Calculated properties

Compound; Symmetry; System; experiment; Method; Remark; Result
Ge1 O6 Si2; No. 5; -; -; LDA; -; volume 11.8 Å³/atom
β-Sn₃N₄; No. 176; +3% uniaxial strain along [0001], other dimensions held; -; PET-MAD-S 1.6 (machine-learned potential); -; "strain energy per atom 11.39 meV per atom; uniaxial stress σ (positive in tension) 7.166 GPa"
fcc In; -; -; In (I4/mmm): volume = 25.49 Å³/atom (diffraction); PET-OMat-S (machine-learned potential); -; volume 27.5 Å³/atom
S3 W1; No. 130; -; -; RPBE; -; calculated Eg (direct) 1.085 eV
C; No. 227; -; smallest direct gap = 7.3 eV (diamond, Γ25'v to Γ15c); PBEsol+D3(BJ); -; calculated Eg (direct) 5.592 eV
Pb1 S2 Sn1; No. 166; -; Pb1 S2 Sn1 (teallite, GeS type, Pnma): density = 6.501 g/cm³ (298 K, X-ray diffraction); LDA; -; "D_calc 6.783 g/cm3; average distance from each atom to its closest neighbor 2.862 angstrom; lattice parameter a 4.071 angstrom; length of lattice vector c 19.96 angstrom; average distance from the S site to its 6 nearest neighbors 2.880 angstrom"
Al2 Gd1 O6 Yb1; No. 164; -; -; HSE06; 4f moments left out; highest spin magnetic moment among all atomic sites 6.835 μ_B
Ag3 C1 Hf1; No. 221; -; -; LDA; -; volume 15.4 Å³/atom
BaHfInSi2; Cmmm; -; -; vdW-DF-cx; -; density of states N(E) averaged over approximately EF ± 0.2 eV 0.394 states/eV per atom
Mn5 Se8; No. 12; -; -; PBE; -; "density of states N(E) averaged over approximately EF ± 0.4 eV 0.487 states/eV per atom; spin polarization near the Fermi level 15.66 %; highest spin magnetic moment among all atomic sites 4.066 μ_B"
ordered SnS₁.₅Se₀.₅; No. 8; at 3 GPa; -; r2SCAN+rVV10; -; volume 22.1 Å³/atom
ordered Cd₂NiSe₁.₅Te₁.₅; No. 6; -; -; PBE; -; net spin moment 0.21 Bohr magnetons per atom